DFT results

We ran LDA on N substituting for Se in NbWS2Se2 (space group P-6m2) (25% N) and found that its density of states within about 0.4 eV of the Fermi level is 0.260 states/eV per atom.
We ran PBEsol on Bi substituting for Si in NiSi2 (space group Fm-3m) (25% Bi) and found that its density of states within about 0.4 eV of the Fermi level is 0.434 states/eV per atom.
We ran PBE+D3(BJ) on a two-dimensional crystal of InTe (space group P-6m2, hexagonal) (3 ML) and found that its calculated smallest direct gap is 0.779 eV. As measured, InTe (P63/mmc) has a band gap of 1.8 eV (film, 2 layers, scanning tunnelling spectroscopy).
When a (10-10)-oriented surface of PdNi2 (space group P-3m1, trigonal) (d_slab = 4.6 Å) is calculated with PBE, the density of states within about 0.2 eV of the Fermi level is 1.787 states/eV per atom, the spin polarisation near the Fermi level is -80.70 % and the largest spin moment on one atom is 0.877 μB.
We ran PBE on the (001) surface of Ni2Cu3 (space group C2/m) (4.0 Å film) and found that its mean distance to the nearest neighbour is 2.444 Å, its distance between the film's outermost nuclei is 2.893 Å and its shortest distance between two atoms is 2.438 Å.
When a (11-20)-oriented surface of Ge2SbAuTe5 (space group P3m1, trigonal) (d_slab = 8.6 Å) is calculated with PBEsol, the ionization potential is 4.64 eV.
We ran PBE on a (100)-oriented surface of D022 TiAl3 (space group I4/mmm, tetragonal) (d_slab = 7.6 Å) and found that its work function is 4.35 eV.
When ordered PbHf0.5Ti0.5O3 (space group R3m, rhombohedral) is calculated with PBEsol (remark: doubtful: it includes the strain energy of another functional's geometry), the formation energy is -2.45 eV/atom.
We ran r2SCAN on a (100)-oriented surface of ordered Hf0.5Ti0.5Ge0.5Si1.5 (space group C2, monoclinic) (d_slab = 6.5 Å) (remark: doubtful: it includes the strain energy of another functional's geometry) and found that its surface energy is 1.79 J/m2.
We ran PBE+D3(BJ) on a two-dimensional crystal of SnPtS2Se2 (space group Pm, monoclinic) (2 ML) (remark: doubtful) and found that its ionization potential is 5.25 eV.
When a (11-20)-oriented surface of ordered Sn0.5Ge0.25Si0.25 (space group P3m1, trigonal) (hydrogen-terminated film, 8.6 Å thick) is calculated with LDA, the electron affinity is 3.74 eV.
When a neutral native Sn interstitial in ordered Si0.5Sn0.5 (space group P1, triclinic) (24-atom host supercell, Si-rich regime) is calculated with PBE (remark: doubtful: it includes the strain energy of another functional's geometry), the formation energy is 1.86 eV.